Simulation summary

crystal	symmetry	case	functional	remark	result	lab value
WZrSi	No. 156	-	PET-OMat-S (machine-learned potential)	-	mean atomic volume 18.3 A^3/atom	-
IrWGe2	No. 225	-	r²SCAN	-	lowest ω_opt(Γ) (< 0 if imaginary) 113.0 1/cm; λep 0.862; average distance an electron travels between collisions at 300 K 3.854 nm	-
AlB2-type tantalum diboride	No. 191	(11-20) in-plane biaxial strain of -3%, no out-of-plane cell relaxation	LDA	-	D(E) averaged from about 0.2 eV below to about 0.2 eV above EF 0.286 states/eV per atom; average band velocity magnitude at EF 9.633 10⁵ m/s; direction-averaged Drude plasma frequency 9.531 eV; directionally averaged resistivity–mean free path product 5.701 10⁻¹⁶ Ω m²	-
Li5K3S4	No. 215	-	PBEsol	-	Γ-point frequency of the computational cell's topmost phonon branch 334.2 1/cm	-
antifluorite potassium telluride	-	uniaxially strained by +1% along [001]	r²SCAN	-	CBM effective mass 0.32 m_0	-
InYN2	No. 156	-	PBE	-	CBM effective mass 0.12 m_0	-
TiAgGa2	P-6m2	-	r²SCAN	without LO-TO splitting	top zone-centre optical mode 277 1/cm	-
zinc-blende GaAs	F-43m	at 6 GPa	Tersoff (force field)	-	mean atomic volume 21.1 A^3/atom	GaAs (F-43m) at ambient pressure: volume 22.59 Å³/atom (diffraction)